Crystal	Symmetry	Method	Volume [Å³ per atom]	measured
TiV$_{3}$C$_{4}$	I4/mmm	DFT (r2SCAN)	9	-
hexagonal BiPO$_{4}$	P3$_{1}$21	DFT (r2SCAN)	15	volume = 15.08 Å³/atom (diffraction)
BaCuSiTe$_{3}$	Pc	hybrid DFT (HSE06)	32	-
Hg$_{2}$ZnTe$_{3}$	Cc	hybrid DFT (HSE06)	33	-
Ir3Te8	R-3	DFT (r2SCAN)	25	-
GdNi2	Fd-3m	DFT (r2SCAN)	15	-
AlAsO3	R-3	r2SCAN+rVV10	12	-
Gd3BiO3	C2/m	DFT (r2SCAN)	20	-
YMoO$_{3}$	Pnma	HSE06+D3	12	-
CaCuInTe3	P1	r2SCAN+rVV10	30	-
TbCoGa$_{5}$	P4/mmm	DFT-PBEsol	17	-
Mg$_{3}$Ag$_{2}$	I4/mmm	DFT (r2SCAN)	19	-
Ho$_{3}$Sc$_{2}$S$_{7}$	Cm	DFT (r2SCAN)	21	-
pyrochlore Lu$_{2}$Ti$_{2}$O$_{7}$	Fd$\bar{3}$m	hybrid DFT (HSE06)	11	-
In$_{3}$VO$_{7}$	Cmcm	DFT (r2SCAN)	12	-
WPd$_{12}$	Im$\bar{3}$	DFT (r2SCAN)	16	-
Sc$_{2}$Cd$_{3}$In$_{3}$	Pmmm	DFT (r2SCAN)	22	-
Sr$_{4}$Ir$_{6}$O$_{19}$	I23	DFT (r2SCAN)	14	-
Bi2OTe2	P4/nmm	HSE06+D3	27	-
AlTi$_{2}$O$_{5}$	Cmc2$_{1}$	r2SCANh	11	-
Ho3RuC4	Immm	DFT (r2SCAN)	14	-
InGa3N4	P-43m	DFT (r2SCAN)	12	-